{"compound": "Li2Y2MgHfZr3N8", "space_group": "P3m1", "method": "anisotropic Eliashberg theory in r²SCAN", "Tc (anisotropic Eliashberg, r2SCAN) [K]": 0.5}
{"compound": "Al3Cu", "space_group": "No. 123", "method": "anisotropic Eliashberg theory in r²SCAN", "Tc (anisotropic Eliashberg, r2SCAN) [K]": 0.0}
{"compound": "Ti4GaN2", "space_group": "Cmcm", "method": "anisotropic Eliashberg theory in r²SCAN", "Tc (anisotropic Eliashberg, r2SCAN) [K]": 0.0}
{"compound": "InSc4Se6", "space_group": "No. 63", "method": "anisotropic Eliashberg theory in r²SCAN", "Tc (anisotropic Eliashberg, r2SCAN) [K]": 0.0}
{"compound": "AgIr3O8", "space_group": "No. 12", "method": "anisotropic Eliashberg theory in r²SCAN", "Tc (anisotropic Eliashberg, r2SCAN) [K]": 0.0}
{"compound": "Tm4S3", "space_group": "Pm-3m", "method": "anisotropic Eliashberg theory in r²SCAN", "Tc (anisotropic Eliashberg, r2SCAN) [K]": 1.3}
{"compound": "As2Nb3Te2", "space_group": "No. 164", "method": "anisotropic Eliashberg theory in r²SCAN", "Tc (anisotropic Eliashberg, r2SCAN) [K]": 5.3}
{"compound": "Sc2TcRu", "space_group": "Fm-3m", "method": "anisotropic Eliashberg theory in r²SCAN", "Tc (anisotropic Eliashberg, r2SCAN) [K]": 6.9}
{"compound": "GePb3Tm5", "space_group": "No. 193", "method": "anisotropic Eliashberg theory in r²SCAN", "Tc (anisotropic Eliashberg, r2SCAN) [K]": 0.5}
{"compound": "SrCa3Al3Si5", "space_group": "P3m1", "method": "anisotropic Eliashberg theory in r²SCAN", "Tc (anisotropic Eliashberg, r2SCAN) [K]": 7.2}
{"compound": "La3Pt4", "space_group": "No. 148", "method": "anisotropic Eliashberg theory in r²SCAN", "Tc (anisotropic Eliashberg, r2SCAN) [K]": 0.4, "observed": "superconducting temperature = 0.51 K (at the onset of shielding, by AC susceptibility, on a polycrystal)"}
{"compound": "Ag4Au2InNbTi2", "space_group": "No. 123", "method": "anisotropic Eliashberg theory in r²SCAN", "Tc (anisotropic Eliashberg, r2SCAN) [K]": 6.3}